| compound | symmetry | system | theory | volume [Å3/atom] | experiment |
|---|---|---|---|---|---|
| C$_5$H$_{13}$O$_3$P | P2$_1$/c, #14 | - | r2SCAN+D3(BJ) | 8.7 | volume = 8.98 Å³/atom (100 K, diffraction) |
| trigonal FeGa$_2$S$_4$ | - | AFM, alternating (10$\bar{1}$0) planes | rev-vdW-DF2 | 19.8 | FeGa2S4 (P-3m1): volume = 19.91 Å³/atom (diffraction) |
| La$_3$RuAl | Fmmm, #69 | - | PET-OMat-S (machine-learned potential) | 27.3 | - |
| Hf$_2$Co$_4$MgZn | Amm2, #38 | - | HISS | 13.6 | - |
| TaNbN$_2$ | P$\bar{3}$m1, #164 | - | PET-OMat-S (machine-learned potential) | 11.0 | - |
| Cu$_2$Se$_3$ | Cmcm, #63 | (010) biaxial strain, ε = +1.6% | rev-vdW-DF2 | 21.3 | - |
| LuPt2Ni | P4/mmm | - | r2SCAN | 15.8 | - |
| Ti$_4$Ru$_5$Al | P4/mmm, #123 | -1.2% strain applied along the [100] axis | SevenNet-l3i5 (machine-learned potential) | 14.4 | - |
| B$_7$As$_3$Sb$_4$ | R3, #146 | - | PET-MAD-S 1.6 (machine-learned potential) | 16.1 | - |
| CuMnO$_2$ | P$\bar{1}$, #2 | -1% strain applied along the [100] axis | HSE06 | 11.6 | unstrained CuMnO2 (C2/m): volume = 11.38 Å³/atom (diffraction) |
| TaCo5 | C2/m | - | PBEsol | 11.3 | - |
| ilmenite-type NiTiO$_3$ | - | - | HSE06 | 10.1 | volume = 10.08 Å³/atom (diffraction) |